First-principles data

| Crystal | Space group | System | measured | Theory | Remark | Result |
|---|---|---|---|---|---|---|
| LaIn₃ | Pm-3m | (111) surface plane, 13.9 Å thick film | - | DFT (LDA) | - | density of states within about 0.2 eV of the Fermi energy 0.596 states/eV per atom |
| KBiS2 | R-3m | - | KBiS2 (alloy, Fm-3m): band gap 1.23 eV (diffuse reflectance) | DFT-PBEsol | - | theoretical minimum direct energy gap 1.709 eV |
| BaSr₄Al₉ | R-3m | - | - | PET-MAD-S 1.6 (machine-learned potential) | - | V/N 26 Å3/atom |
| CoNiGeSi | P2₁ | (001) surface plane, 9.2 Å thick film | - | DFT-PBEsol | - | work function φ 4.5 eV |
| Sc3YAl2N6 | C2 | Cd substituting for Al (6-fold site), 1 in 6 | - | MACE-MPA-0+D3(BJ) (machine-learned potential) | - | substitution energy E_sub 3.5 eV |
| Ni₂Zn₂SbAs | P4mm | neutral antimony-on-arsenic antisite defect (Sb_As), simulation box of 24 atoms | - | DFT-PBEsol | - | density of states within about 0.4 eV of the Fermi energy 0.389 states/eV per atom |
| In₂GaSeS₃ | P3m1 | - | - | rev-vdW-DF2 | - | density of states within about 0.2 eV of the Fermi energy 0.432 states/eV per atom |
| PdTe₂ | Pa-3 | - | PdTe2 (C6, P-3m1): band gap 0 eV (a metal, no gap) | DFT (r2SCAN) | - | theoretical band gap 0.0 eV |
| Cu₃TaSeS₃ | R3m | - | - | rSCAN | doubtful: it includes the strain energy of another functional's geometry | formation energy -0.7 eV atom⁻¹ |
| Ni2B | I4/mcm | (101) surface, 8.1 Å film | - | DFT-PBE | - | work function φ 4.8 eV |
| CsCl-type VMn | - | (110) surface plane, 6.1 Å thick film | - | WC | doubtful | density of states within about 0.2 eV of the Fermi energy 1.234 states/eV per atom |
| HfPtSi₂ | Pmn2₁ | neutral silicon-on-platinum antisite defect (Si_Pt), 32-atom cell, μi = μi(pure element) | - | PET-MAD-S 1.6 (machine-learned potential) | - | formation enthalpy 2.7 eV |
| Ni₃Ga₂Sn₂ | C2/m | (001) surface plane, 4.9 Å thick film | - | DFT-PBE | - | density of states within about 0.2 eV of the Fermi energy 0.655 states/eV per atom |
| InBNSb | P3m1 | (11-20) surface plane, 7.2 Å thick film | - | rev-vdW-DF2 | - | E_surf 0.4 J/m² |
| HfTe₂ | - | 2D sheet | - | r2SCAN+rVV10 | - | electron affinity (EA) 4.8 eV |
| KHg2 | Imma | (110) surface, 4.3 Å film | - | DFT-PBEsol | doubtful | density of states within about 0.2 eV of the Fermi energy 0.576 states/eV per atom |
| diamond cubic Si | Fd-3m | - | shear modulus 68.9 GPa, Young's modulus 162 GPa, C11 167 GPa, C12 65 GPa (298 K), C44 80 GPa (single crystal, 300 K) | SevenNet-l3i5 (machine-learned potential) | - | G_VRH 48.14 GPa; Hill-averaged Young's modulus 123.1 GPa; elastic constant C11 141.9 GPa; elastic constant C12 67.77 GPa; elastic constant C44 57.34 GPa |
| SiSn | Cm | - | - | DFT-PBEsol | - | density of states within about 0.2 eV of the Fermi energy 0.075 states/eV per atom |
| BiSbSe₂Te | - | substitutional chlorine impurity at the tellurium site (Cl_Te) in a sheet, substituted fraction x = 1/7 | - | r2SCAN+D3(BJ)-ATM | doubtful: it includes the strain energy of another functional's geometry | substitution energy E_sub -0.7 eV |
| zinc-blende GaSb | - | - | formation enthalpy -41.8 kJ/mol (298 K) | PBE+D3(BJ) | doubtful: it includes the strain energy of another functional's geometry | formation energy -0.1 eV atom⁻¹ |
| MnSb | - | (11-20) thin film, ~8 Å thick, outermost Mn replaced by Pt | - | DFT (r2SCAN) | - | density of states within about 0.2 eV of the Fermi energy 0.483 states/eV per atom; near-EF spin polarization -7.59 %; maximum atom-resolved spin moment 3.340 μ_B |
| BeCdHg2Zn4Se4Te4 | Fmm2 | - | - | DFT-PBEsol | doubtful | mh* (harmonic average over directions) 0.124 mₑ |
| NiBr₂ | - | substitutional tellurium impurity at the bromine site (Te_Br) in a sheet, substituted fraction x = 1/24 | - | DFT (r2SCAN) | - | net μ_spin per cell 23 μ_B; maximum atom-resolved spin moment 1.539 μ_B |
| AlSb | I-4m2 | (100) surface plane, 5.4 Å thick film | - | DFT-PBEsol | - | E_surf 0.4 J/m² |
| Sb₂Ga₂YN₅ | I-4m2 | - | - | PET-OMAD-S (machine-learned potential) | - | formation energy -0.1 eV atom⁻¹ |
| HfTi₂ | P-6m2 | - | - | PBE+rVV10L | doubtful | mean Fermi velocity ⟨vF⟩ 2.400 10⁵ m/s |
| La₂Ti₂O₇ pyrochlore | - | substitutional niobium impurity at the titanium site (Nb_Ti), substituted fraction x = 1/8 | - | DFT (r2SCAN) | doubtful | net μ_spin per cell 0.991 μ_B |
| W₂S₃Te | Pmn2₁ | - | - | PET-OMAD-S+D3(BJ) (machine-learned potential) | - | bulk modulus B0 82 GPa |
| TiGeO₄ | Cmmm | (010) surface plane, 9.6 Å thick film | - | DFT-PBEsol | - | mean nearest-neighbor separation 1.881 Å; slab thickness between the outermost nuclei 8.926 Å; shortest interatomic distance d_min 1.812 Å |
| Ge3Si3N8 | P-6 | neutral Si-on-Ge antisite, 28-atom cell | - | hybrid DFT (HSE06) | - | theoretical widest DOS gap near the Fermi level EF 4.903 eV; theoretical energy of the lowest unoccupied state relative to the highest occupied state 4.903 eV |
| zinc-blende SiGe | - | (110) surface plane, slab thickness 5.9 Å, H-passivated | Si0.5Ge0.5 (alloy, amorphous): optical gap 1.45 eV (film, hydrogenated a-Si,Ge:H, about 50 at.% Ge, glow discharge, Tauc plot) | PBE0@PBE | - | theoretical band gap 2.8 eV |
| TiTa₂NbO₈ | Imm2 | - | - | HSE03 | - | theoretical band gap 0.0 eV |